{"formula": "FScSe", "sg": "C2/m", "case": "+1.5% (001) biaxial strain", "xc": "HSE06+D3", "calculated band gap [eV]": 2.77}
{"formula": "ordered Sn0.5Ge1.5C", "sg": "P3m1", "case": "(0001) plane strained biaxially by +1.6%, remaining dimensions unchanged", "xc": "HSE06 hybrid DFT", "calculated band gap [eV]": 0.00}
{"formula": "Ca3Zn3S4Te2", "sg": "P3m1", "xc": "HSE06 hybrid DFT", "calculated band gap [eV]": 0.95}
{"formula": "KLiZnS2", "sg": "I-4m2", "xc": "r2SCAN meta-GGA", "calculated band gap [eV]": 3.13}
{"formula": "Be2HgSnTe4", "sg": "P3m1", "xc": "HSE06 hybrid DFT", "calculated band gap [eV]": 0.00}
{"formula": "BCl2F", "sg": "Cmcm", "xc": "rVV10", "calculated band gap [eV]": 5.04}
{"formula": "GeIn2S", "sg": "R-3m", "case": "same cell size and shape as In2SiS", "xc": "HSE06 hybrid DFT", "calculated band gap [eV]": 0.00}
{"formula": "ordered Sn0.25Si0.75", "sg": "Cm", "xc": "GW (G₀W₀@HSE06)", "calculated band gap [eV]": 0.99}
{"formula": "LiAuH2", "sg": "R-3m", "case": "+1.5% uniaxial strain along [0001]", "xc": "HSE06 hybrid DFT", "calculated band gap [eV]": 0.89}
{"formula": "YZr3", "sg": "P-6m2", "xc": "HSE06 hybrid DFT", "calculated band gap [eV]": 0.00}
{"formula": "Ag3GaLa2", "sg": "Cm", "xc": "HSE06 hybrid DFT", "calculated band gap [eV]": 0.00}
{"formula": "Ga4NAs2Bi", "sg": "I-42m", "xc": "HSE06 hybrid DFT", "calculated band gap [eV]": 0.37}
{"formula": "scandium dioxide", "sg": "Immm", "xc": "SOGGA11-X", "calculated band gap [eV]": 7.23}
{"formula": "AsPbSr", "sg": "Cmcm", "xc": "HSE06 hybrid DFT", "calculated band gap [eV]": 0.00}
{"formula": "ordered Hf0.5Zr0.5O2", "sg": "Pmn21", "xc": "GLLB-SC", "calculated band gap [eV]": 5.74}
{"formula": "AlAs3Ga4N2", "sg": "C2", "case": "at 12 GPa", "xc": "r2SCAN meta-GGA", "calculated band gap [eV]": 1.28}
{"formula": "AuBHg2Se4", "sg": "I-4", "xc": "SOGGA11-X", "calculated band gap [eV]": 1.72}
{"formula": "AuRh3", "sg": "P-6m2", "xc": "HSE06 hybrid DFT", "calculated band gap [eV]": 0.00}
{"formula": "PtTe5", "sg": "P2/m", "xc": "DFT-LDA", "calculated band gap [eV]": 0.00}
{"formula": "ordered Ti0.5Zr1.5Pd", "sg": "P4mm", "xc": "r2SCAN+SOC", "calculated band gap [eV]": 0.00}
{"formula": "As2CrTa", "sg": "P-3m1", "xc": "PBEsol+DMFT", "calculated band gap [eV]": 0.00}
{"formula": "Pd3V", "sg": "P4/mmm", "xc": "r2SCAN+SOC", "calculated band gap [eV]": 0.00}
{"formula": "chalcopyrite silver gallium ditelluride", "measured": "band gap = 1.36 eV", "xc": "DFT-LDA", "calculated band gap [eV]": 0.26}
{"formula": "KLi2F3", "sg": "I4/mmm", "xc": "HSE06 hybrid DFT", "calculated band gap [eV]": 9.12}